Computed values

| formula | symmetry | case | functional | remark | result | experiment |
|---|---|---|---|---|---|---|
| MgCd3S4 | Pmn21 | - | HSE06+D3 | - | net magnetization 0.00 Bohr magnetons per atom | - |
| PbCu2SiS4 | P3221 | - | DFT (r2SCAN) | - | ΔEf -0.58 eV atom⁻¹ | - |
| AgPS | Pnma | - | hybrid DFT (HSE06) | - | calculated electronic band gap 0.89 eV | - |
| SrLa3MgAlO8 | Amm2 | - | DFT (r2SCAN) | - | density 6.17 g cm⁻³; E_compound − E_competing phases 5 meV/atom; cohesive energy 6.43 eV atom⁻¹ | - |
| Dy5Tl3 | I4/mcm | - | DFT (r2SCAN) | - | average formation energy E_f for a vacancy set 1.55 eV | - |
| V3MoO6 | R3 | element: O, face: (0 0 1) | r2SCAN+U | - | formation energy of a surface O vacancy 5.32 eV | - |
| Ti5Mo3 | Pmm2 | - | DFT (r2SCAN) | - | ΔEf -0.04 eV atom⁻¹ | - |
| UNiGa5 | P4/mmm | - | DFT (r2SCAN) | - | shear modulus G 66 GPa; E 162 GPa | - |
| CaAu2Si | P21/c | - | DFT (r2SCAN) | - | net magnetization 0.00 Bohr magnetons per atom | - |
| Ca2CrO4 | Pna21 | (1 0 0) slab | r2SCAN+U | - | E_ads(H) on an anion -0.87 eV | - |
| antiperovskite La3InN | - | (2 1 1) slab | r2SCAN+rVV10 | - | vacuum work function 2.63 eV | - |
| Ruddlesden-Popper Sr2TiO4 | I4/mmm | temperature: 300 | DFT (r2SCAN) | - | lattice thermal conductivity along the c axis at room temperature (BTE, r2SCAN) 5.06 W m⁻¹ K⁻¹ | Sr2TiO4 (I4/mmm): thermal conductivity 2.9 W/(m K) (film, 200 nm, along c, 295 K, time-domain thermoreflectance) |
| CdAsP | Pna21 | - | hybrid DFT (HSE06) | - | calculated Eg^dir 1.90 eV; calculated energy gap including spin-orbit interaction 1.82 eV | - |
| LiZnCl3 | Cmc21 | - | DFT (r2SCAN) | - | clamped-ion permittivity ε∞ computed with the r2SCAN functional 2.78 | - |
| TaNb2Te6 | C2/m | - | r2SCAN+D4 | - | shear modulus G 24 GPa; E 59 GPa | - |
| Y2PdAg | Fm-3m | - | DFT (r2SCAN) | - | cell volume per atom 22.6 Å³ per atom | - |
| NdPt3 | Pm-3m | - | DFT (r2SCAN) | - | shear modulus G 63 GPa; E 169 GPa | - |
| Cu2HgSiTeS3 | Cm | (1 1 0) slab | DFT (r2SCAN) | - | surface energy per unit area 0.33 J m⁻² | - |
| InBr | Cmcm | - | r2SCAN+rVV10 | - | cell volume per atom 31.1 Å³ per atom | volume 32.67 Å³/atom (diffraction) |
| Ti2TaWB4 | Pmm2 | - | DFT (r2SCAN) | - | bulk modulus K 276 GPa | - |
| CeCoAl4 | Pmma | - | DFT (r2SCAN) | - | lowest antisite pair formation energy 2.38 eV | - |
| Au6Zn8Sn | R-3 | - | DFT (r2SCAN) | - | calculated electronic band gap 0.00 eV | - |
| Ge5Te6 | C2 | - | DFT (r2SCAN) | - | ΔEf 0.00 eV atom⁻¹ | - |
| TbVO4 | I41/amd | neutral Tb vacancy | DFT (r2SCAN) | 4f moments left out | change in total cell magnetization due to one vacancy 1 Bohr magnetons | - |
| Ca2(C2O4)Cl2·2H2O | C2/m | - | DFT (r2SCAN) | - | ΔEf -1.80 eV atom⁻¹ | - |
| V2C | P-3m1 | (01-12) surface | r2SCAN+rVV10 | - | vacuum work function 4.07 eV | - |
| ErAsO4 | I41/amd | (1 0 0) slab | DFT (r2SCAN) | - | surface energy per unit area 0.73 J m⁻² | - |
| CaCu7P8N16 | I-4 | - | B3LYP | - | net magnetization 0.00 Bohr magnetons per atom | - |
| ZnBe2Te3 | Cc | (0 1 0) slab | band alignment in G0W0 (on r2SCAN's bands) | - | G0W0 ionization potential 6.32 eV; G0W0 electron affinity of the most stable surface 3.12 eV | - |
| SrGeSe2 | Pmc21 | (1 1 2) slab | r2SCAN+rVV10 | - | surface energy per unit area 0.59 J m⁻² | - |
| Zr3C2 | P-3m1 | - | DFT (r2SCAN) | - | net magnetization 0.00 Bohr magnetons per atom | - |
| Bi4Cu3V2O14 | P-1 | (0 1 1) slab | r2SCAN+U | - | surface energy per unit area 0.65 J m⁻² | - |